First-principles data

* Mg2Sc2MoWO8 (C2/m), under uniaxial strain of +1.5% in the [010] direction: HSE06 (remark: not the ground state) computed electronic band gap 1.8 eV
* ZnAlNO (Pmc2_1): HSE06 computed electronic band gap 3.4 eV
* TiNbCN (R-3m): PET-OMAD-S (machine-learned potential) bulk modulus 270 GPa
* Sr2AgAs (R-3m): PET-OMat-S (machine-learned potential) (remark: without LO-TO splitting) highest optical phonon frequency at Γ 145 cm⁻¹
* alpha-tin, (110) plane strained biaxially by +1%: LDA (remark: without LO-TO splitting) highest optical phonon frequency at Γ 191 cm⁻¹; vs experiment: Sn (alpha (diamond cubic), Fd-3m): highest zone-centre phonon 196.7 cm⁻¹ (film, 300 K, Raman mapping)
* Hg2Zn4S3Se3 (P3m1), +2% uniaxial strain along [0001], other dimensions held: HSE06 (remark: without LO-TO splitting) highest optical phonon frequency at Γ 317 cm⁻¹
* Ag8CuNi (Cmmm), (001) plane strained biaxially by +3%: EAM (force field) frequency of the lowest Γ-point optical mode (negative values denote imaginary frequencies) 50.70 cm⁻¹
* Rb2TiBr4I2 (C2/m): HSE06 formation enthalpy -1.6 eV/atom
* MgScInGa (Pmmm): PET-OMat-S (machine-learned potential) G_VRH 38.70 GPa, isotropic Young's modulus in the Voigt–Reuss–Hill (VRH) scheme 95.72 GPa, Hill-averaged Poisson ratio 0.237, vL (polycrystal) 4.654 km s⁻¹, shear sound speed (polycrystalline) 2.733 km s⁻¹, θD from the mean sound velocity 330.4 K
* Sc2ZrCo3 (P4/mmm): r2SCAN+rVV10 volume 16 Å^3/atom
* Ti4BN3 (R-3m): PBEsol resistivity ρ at 300 K 29 micro-ohm cm
* LaCuS2 (Pmma): PBEsol0 volume 24 Å^3/atom; vs experiment: LaCuS2 (P21/c): volume 20.86 Å³/atom (diffraction)
* SrPt2Cd3 (P6/mmm): BEEF-vdW (remark: without LO-TO splitting) highest optical phonon frequency at Γ 188 cm⁻¹
* AuCd (R-3m): SCAN+rVV10 (remark: doubtful) mean carrier speed at the Fermi energy 12.01 10⁵ m/s
* Al6As5Sb (P-4m2), pressure: 1 GPa: r2SCANh computed electronic band gap 1.9 eV
* SnGeO2 (P4/nmm), under uniaxial strain of +1% in the [100] direction: r2SCAN+rVV10 frequency of the lowest Γ-point optical mode (negative values denote imaginary frequencies) -61.02 cm⁻¹
* CdHg2Te3 (Cmc2_1): PET-MAD-S 1.6+D3(BJ) (machine-learned potential) frequency of the lowest Γ-point optical mode (negative values denote imaginary frequencies) 18.73 cm⁻¹
* 2H-BaNiO3 (P63/mmc), +1% biaxial strain in the (0001) plane: rev-vdW-DF2 strain-induced change in total energy 1.696 meV per atom, mean biaxial stress (tension positive) 2.064 GPa
* Ta2BeNb3 (R-3m): HSE06 bulk modulus 181 GPa
* Y2AlInCl8 (P-1): SCAN (remark: doubtful: it includes the strain energy of another functional's geometry) formation enthalpy -1.9 eV/atom
* Sn2SiGe5 (Cm): LDA excess enthalpy over a mechanical mixture of Cm SnSi3 and Cm SnGe3 -0.256 meV per atom
* MnNi2Al (Fm-3m): HSE06 density of states within about 0.2 eV of the Fermi energy 0.206 states/eV per atom, spin polarization P close to the Fermi level 3.87 %, largest atomic spin magnetic moment 4.132 μ_B
* Hf2TiCoV4Ge4 (Amm2): HSE06 volume 15 Å^3/atom
* Zr6Al2GaC3 (C2/m): PET-OMAD-S (machine-learned potential) (remark: without LO-TO splitting) highest optical phonon frequency at Γ 599 cm⁻¹
* Y4S2TeSeH4 (C2/m): r²SCAN (remark: without LO-TO splitting) highest optical phonon frequency at Γ 1177 cm⁻¹
* zinc-blende SiGe (F-43m), +0.5% biaxial strain in the (111) plane: WC volume 22 Å^3/atom
* InAlS3 (R3m): rev-vdW-DF2 computed Eg^dir 1.697 eV
* CsInI2 (R-3m): r²SCAN volume 50 Å^3/atom
* silicon disulfide (P3_221): LDA εs 10
* LaPtPdAu (Pmmm): TPSS volume 19 Å^3/atom
* Ca2MgS3 (Cc), keeping the Ca2MgSe3 lattice: HSEsol computed electronic band gap 3.8 eV
* NaCuS (P4/nmm): PBEsol bulk modulus 54 GPa